Calculated properties

Q: What does optB88-vdW give for Fe2CoAl (F-43m)?
A: The electronic DOS in a window of about ±0.2 eV centered on the Fermi energy is 0.769 states/eV per atom, the mean carrier speed at the Fermi energy is 2.258 10⁵ m/s, the spin polarization near E_F is -26.44 % and the maximum spin magnetic moment on a single atom is 2.486 μ_B.

Task: estimate the B1WC result for a neutral C vacancy in C2 Mg1 Mn1 O6 (#148) (periodic cell with 40 atoms).
Answer: computed largest energy gap near the Fermi level 2.119 eV, computed energy separation between the highest filled and lowest empty states 0.000 eV, net spin magnetic moment per cell 16 μ_B and maximum spin magnetic moment on a single atom 4.533 μ_B

Task: estimate the SevenNet-0 (machine-learned potential) result for Pt substituting for Pd in SrPdSi (P213) (1 in 16).
Answer: substitution energy E_sub -0.70 eV

Q: What does r²SCAN give for Zr substituting for Nb (site 3 of 3) in Nb5Ru6Pt (C2/m) (1 in 10)?
A: The substitution energy E_sub is -0.73 eV.

Q: What does LDA give for Al6 Co1 Ge2(10-10) surface (#189) (film 23.0 angstroms in thickness)?
A: The electronic DOS in a window of about ±0.2 eV centered on the Fermi energy is 0.286 states/eV per atom.

Measurements on Pd1 Se6 Ta2 (C2/m) find a = 12.418, b = 3.369, c = 10.395 Å (layered monoclinic, single crystal, 100 K, synchrotron single-crystal XRD, on the paper's own axes).
Q: What does r2SCAN+D3(BJ) give for Pd1 Se6 Ta2 (#12)?
A: The a-axis length is 12.56 Å, the length of lattice vector b is 3.382 Å and the c-axis lattice parameter is 10.48 Å.

Task: estimate the HSE06 result for Co1 Pt1 Re1 V1 (#10).
Answer: computed band gap E_g 0.00 eV

Task: estimate the GGA-PBEsol result for an Au dopant on a Ni site (next to 4 Ni, 4 Pd and 4 Pt) in Fe1 Ni4 Pd2 Pt1 (#47) (1 in every 16 substituted).
Answer: electronic DOS in a window of about ±0.4 eV centered on the Fermi energy 1.159 states/eV per atom, spin polarization near E_F -42.17 %, net spin magnetic moment per cell 25.07 μ_B and maximum spin magnetic moment on a single atom 3.020 μ_B